First-principles data

ordered K0.5Na0.5NbO3 (space group Amm2, orthorhombic) was studied in hybrid DFT (HSE06), where its atomic volume equals 12.6 Å³/atom.
Cu6 Ti2 W1 (space group P6/mmm, hexagonal) (pressurized to 4.5 GPa) was studied in SCAN+rVV10, where its atomic volume equals 12.3 Å³/atom.
Within SevenNet-0 (machine-learned potential), Br4 Li2 Mg1 (space group Cmmm, orthorhombic) (+1.6% strain applied along the [010] axis) is found to have an atomic volume of 24.5 Å³/atom.
Within DFT (r2SCAN), Zr2MnIr2CuAl2 (space group Fmm2) (+2.25% biaxial strain in the (100) plane) is found to have an atomic volume of 15.6 Å³/atom.
Within DFT (PBEsol), β-HgS (space group F-43m, cubic) (+2.4% strain applied along the [110] axis) is found to have an atomic volume of 25.7 Å³/atom. Measurements on unstrained HgS (F-43m) find a volume of 25.05 Å³/atom (diffraction).
Bi1 Cl1 Se2 Zn4 (space group I4/mmm, tetragonal) was studied in MACE-MPA-0 (machine-learned potential), where its atomic volume equals 21.1 Å³/atom.
Within DFT (r2SCAN), MnIn2SnO6 (space group R3) (-1.5% biaxial strain in the (10-10) plane) is found to have an atomic volume of 12.2 Å³/atom.
In1 Sb1 (space group Cmcm, orthorhombic) (pressurized to 1 GPa) was studied in DFT (r2SCAN), where its atomic volume equals 28.1 Å³/atom. In experiments on In1 Sb1 (F-43m) at ambient pressure, the volume is 33.98 Å³/atom (diffraction).
Within CHGNet 0.3.0 (machine-learned potential), Cr2 Ru1 (space group Fd-3m, cubic) is found to have an atomic volume of 12.3 Å³/atom.
ordered HgSn0.5Si0.5As2 (space group I-42m, tetragonal) was studied in DFT (PBEsol), where its atomic volume equals 26.1 Å³/atom.
Within PET-OMat-S (machine-learned potential), full-Heusler MnCo2Al is found to have an atomic volume of 11.5 Å³/atom.
Within hybrid DFT (HSE06), KNaPH (space group P3m1) (-1.5% uniaxial strain along [11-20]) is found to have an atomic volume of 23.1 Å³/atom.
Within DFT (PBEsol), Mn4CoPtNi4 (space group P4/m) (remark: not the ground state) is found to have an atomic volume of 11.6 Å³/atom.
C4H10N4O2 (space group P2_1/c, monoclinic) was studied in rVV10, where its atomic volume equals 8.0 Å³/atom. In the lab, it shows a volume of 8.16 Å³/atom (173 K, diffraction).
ordered Rb0.5K0.5P3 (space group P4/mcc, tetragonal) was studied in PET-MAD-S 1.6 (machine-learned potential), where its atomic volume equals 32.6 Å³/atom.
Within PET-OMAD-S (machine-learned potential), Ag4SeO5 (space group I4/m) is found to have an atomic volume of 12.4 Å³/atom.
Within SevenNet-0 (machine-learned potential), Ga3 N7 P1 Sc5 (space group P3m1, trigonal) is found to have an atomic volume of 14.4 Å³/atom.
Within DFT (r2SCAN), HfTa2Fe3 (space group P4/mmm) is found to have an atomic volume of 14.7 Å³/atom.
Cd1 Cs1 N3 O6 (space group R3, rhombohedral) was studied in DFT (LDA), where its atomic volume equals 13.2 Å³/atom. In experiments on Cd1 Cs1 N3 O6 (R3), the volume is 14.77 Å³/atom (diffraction).
Within DFT (PBEsol), Ba3WO6 (space group Fm-3m) is found to have an atomic volume of 17.2 Å³/atom.
In1 Sb2 Zn2 (space group I4/mmm, tetragonal) (ε_biax = +2.4% in the (110) plane) was studied in vdW-DF3-opt1, where its atomic volume equals 24.6 Å³/atom.
Se5 Sn6 (space group C2/m, monoclinic) was studied in MACE-MPA-0 (machine-learned potential), where its atomic volume equals 28.2 Å³/atom.
Ag4 O5 W1 (space group I4/m, tetragonal) was studied in DFT (PBEsol), where its atomic volume equals 13.3 Å³/atom.
Within EAM (force field), TaTiCo3Cu (space group R3m) (+1.6% uniaxial strain along [0001]) is found to have an atomic volume of 13.2 Å³/atom.